Computed values

## cubic Al1 Ga3 N4 [P$\bar{4}$3m], +1.6% biaxial strain in the (001) plane, other dimensions held
PBEsol results
mean distance to the nearest neighbour: 1.935 Å
shortest distance from N to its first shell of neighbours: 1.916 Å
longest distance from N to its first shell of neighbours: 1.968 Å

## antiperovskite Mn$_{3}$GaC, no spin
PBEsol results
calculated band gap: 0.00 eV

## cubic BaSnO3 [Pm-3m]
PBE results
lowest optical phonon at the zone centre (negative if imaginary): 116.5 cm⁻¹

## In1 Sb1 Se2 Te1, sheet, +2% biaxial strain in its plane
PET-OMAD-S (machine-learned potential) results
lowest optical phonon at the zone centre (negative if imaginary): 26.17 cm⁻¹

## monoclinic molybdenum(IV) telluride, -2.4% biaxial strain in the (001) plane
PBE+D3(BJ) results
longest distance from Te to its first shell of neighbours: 2.783 Å
strain normal to the (001) plane: 3.966 %

## O'3-NaNiO2 [C2/m], -1.2% biaxial strain in the (001) plane
LDA results
net magnetic moment: 0.25 μB/atom

## rhombohedral Cl1 I1 Rb2 [R$\bar{3}$m]
LDA results
lowest optical phonon at the zone centre (negative if imaginary): 70.65 cm⁻¹

## tetragonal C2 Cd2 Mn3 Ni3 [P4mm]
PET-OMat-S (machine-learned potential) results
shear modulus (Hill average): 62.94 GPa
Young's modulus (Hill average): 162.9 GPa
elastic constant C11: 223.0 GPa
elastic constant C12: 90.95 GPa
elastic constant C13: 78.16 GPa
elastic constant C33: 245.3 GPa

## trigonal Ga4 Ge1 Te7 [P$\bar{3}$m1]
LDA results
density of states within about 0.4 eV of the Fermi level: 0.460 states/eV per atom

## rhombohedral Ag1 Te3 [R3m]
PBEsol results
formation energy: 0.07 eV/atom

## GeSi2S6 [C222]
PBEsol results
formation energy: -0.31 eV/atom

## tetragonal Ge3 Hf1 O8 [P$\bar{4}$2m]
r2SCAN results
calculated band gap: 2.48 eV

## PdGe [P213]
PBEsol results
density: 9.654 g/cm³
mean distance to the nearest neighbour: 2.628 Å
lattice constant a: 4.976 Å
mean distance from the Pd site to its 13 nearest neighbours: 2.853 Å

## cubic Hf1 Si1 W1 [F$\bar{4}$3m]
PBEsol results
density of states within about 0.2 eV of the Fermi level: 0.875 states/eV per atom
mean Fermi velocity: 2.150 10⁵ m/s
elastic constant C11: 150.1 GPa
elastic constant C12: 129.3 GPa
elastic constant C44: -10.08 GPa

## tetragonal Hf1 N2 Zr1 [P4/mmm]
PBEsol results
elastic Debye temperature: 578.4 K

## monoclinic tetrachlorostannane (SnCl$_{4}$) [P2/c]
r2SCAN results
remark: doubtful: it includes the strain energy of another functional's geometry
formation energy: -1.08 eV/atom

## tetragonal Bi1 I1 Na1 Nd1 [P4/mmm]
MACE-MPA-0 (machine-learned potential) results
shear modulus (Hill average): 16.35 GPa
Young's modulus (Hill average): 42.49 GPa
elastic constant C11: 60.47 GPa
elastic constant C12: 36.03 GPa
elastic constant C13: 15.73 GPa
elastic constant C33: 63.17 GPa

## w-boron nitride
PBEsol results
volume: 5.9 Å³/atom
lab value: BN (F-43m): volume = 5.91 Å³/atom (diffraction)

## trigonal Cd1 S2 Zn1 [P3m1], on the lattice of CdZnSe2
HSE06 results
calculated smallest direct gap: 1.891 eV

## monoclinic Mo1 Ta2 Zr1 [P2/m], at 10 GPa
PBE results
density of states within about 0.2 eV of the Fermi level: 1.124 states/eV per atom
mean Fermi velocity: 3.736 10⁵ m/s

## rhombohedral Al7 Hg6 Ni6 Pd7 [R$\bar{3}$]
PBE results
net magnetic moment: 0.00 μB/atom

## rhombohedral Al2 La1 Lu1 O6 [R32]
PBEsol results
hole mass (harmonic mean over directions): 0.927 m_e

## W4S7Se [Pm]
PBE0@PBE results
calculated band gap: 1.98 eV

## orthorhombic Ga5 In1 N1 Sb5 [Pmm2]
PET-OMat-S (machine-learned potential) results
remark: without LO-TO splitting
highest zone-center phonon frequency: 311 cm-1